{"compound": "Na2Zn2O3", "space_group": "P21/c, No. 14", "system": "-3.6% (100) biaxial strain", "experimental value": "unstrained Na2Zn2O3 (P21/c): volume 12.91 Å³/atom (diffraction)", "method": "r2SCAN", "volume [Å³/atom]": 12.2}
{"compound": "LaFe2P2", "space_group": "I4/mmm, No. 139", "system": "-1.6% (001) biaxial strain", "method": "PBE", "volume [Å³/atom]": 15.7}